DFT results

[r²SCANh] CdHfTeO6 (P-31c): V/N = 12.1 Å^3/atom
[PBE] K2Au2TeS (P-62m): V/N = 31.9 Å^3/atom
[r²SCAN+rVV10] Cs2Se3 (Cmc21): net magnetic moment μ = 0.00 μ_B/atom
[r2SCAN] Y2CuGa (Amm2): shear elastic modulus = 32 GPa, Young modulus = 82 GPa
[r²SCAN+rVV10] AlN (Fm-3m): net magnetic moment μ = 0.00 μ_B/atom
[r²SCAN+rVV10] SrSiP2 (I-42d): heat of formation = -0.84 eV per atom
[r2SCAN] EuMg2Sb2 (P-3m1): shear elastic modulus = 30.1 GPa, Young modulus = 73 GPa
[r²SCAN+rVV10] cubic BaSnO3 (Pm-3m): net magnetic moment μ = 0.00 μ_B/atom
[PBEsol+DMFT at 1200 K with a fixed double counting] Fe3Co4Al (Im-3m), double counting: fixed, kelvin: 1200: share of the density of states projected onto magnetic ions at the poorer gap edge in dynamical mean-field theory (0 if there is no gap or a wide band sets it) = 0.0 %
[r2SCAN] U2CoOs (P213): net magnetic moment μ = 0.00 μ_B/atom
[r2SCAN] U3P2S2 (I-4): V/N = 21.1 Å^3/atom
[PBE] Ti5SnBS3 (P63mc): density = 5.05 g/cm3, decomposition energy (negative if stable) = 54 meV atom⁻¹, energy of cohesion = 5.60 eV per atom, N(EF) = 0.46 per eV per atom
[r²SCAN+U] Cs2NaMnF6 (C2/m): V/N = 17.2 Å^3/atom
[r2SCAN] SrLaVTcO6 (Pc): largest atomic magnetic moment = 1.48 Bohr magnetons, volume magnetization μ0M = 0.10 T, energy of the lowest non-ferromagnetic order relative to the ferromagnetic state = -198 meV per magnetic atom
[r2SCAN] ZnCN2 (I-4m2): high-frequency dielectric constant ε∞ = 3.49
[r2SCAN] Si7C4N4 (P3m1): net magnetic moment μ = 0.00 μ_B/atom
[HSE06] YbVO4 (I41/amd): calculated minimum direct band gap = 4.48 eV [lab value: optical gap 3.79 eV (at an unstated temperature, by optical absorption, on a single crystal)]
[r²SCANh] LiZn2GaO4 (Pc): V/N = 11.2 Å^3/atom
[r²SCAN+rVV10] verbeekite (PdSe2): V/N = 20.4 Å^3/atom [lab value: PdSe2 (Pbca): volume 21.20 Å³/atom (diffraction)]
[r2SCAN] wolframite-type MnReO4 (P2/c) (remark: the magnetic order is undecided): largest atomic magnetic moment = 3.99 Bohr magnetons, volume magnetization μ0M = 0.70 T, energy of the lowest non-ferromagnetic order relative to the ferromagnetic state = -5 meV per magnetic atom
[rev-vdW-DF2] KAsSeS (Pm): density = 3.14 g/cm3, decomposition energy (negative if stable) = 32 meV atom⁻¹
[r²SCAN+rVV10] Tl5Tm2Bi3Te10 (C2/m): K0 = 35 GPa
[r²SCAN+rVV10] Ba2Cu3O4Br2 (I4/mmm): heat of formation = -1.68 eV per atom
[r2SCAN] La2Ni6Zn11 (R32): density = 7.96 g/cm3, energy of cohesion = 3.03 eV per atom, N(EF) = 0.54 per eV per atom
[r2SCAN] WOs5B2 (P-6m2): heat of formation = -0.09 eV per atom
[HSEsol] Rb2PdI6 (Fm-3m): net magnetic moment μ = 0.00 μ_B/atom
[r2SCAN] Ta3GaC2 (P63/mmc): V/N = 13.1 Å^3/atom
[HSE06] KPF6 (R-3): calculated minimum direct band gap = 9.77 eV, density = 2.29 g/cm3, decomposition energy (negative if stable) = -182 meV atom⁻¹ [lab value: KPF6 (phase not stated): density 2.55 g/cm³ (298 K)]
[r2SCAN] Na3Cu4O8 (P-1): largest atomic magnetic moment = 0.09 Bohr magnetons, volume magnetization μ0M = 0.06 T, abs((N_↑ − N_↓)/(N_↑ + N_↓)) at EF = 97 %, energy of the lowest non-ferromagnetic order relative to the ferromagnetic state = 11 meV per magnetic atom
[PBE] TaAl3B5 (P-3m1): calculated band-gap energy = 0.00 eV
[r2SCAN] LiOsO2F2 (P2/c): net magnetic moment μ = 0.00 μ_B/atom
[r2SCAN] Ti6AgZn2 (I4/mmm): V/N = 16.4 Å^3/atom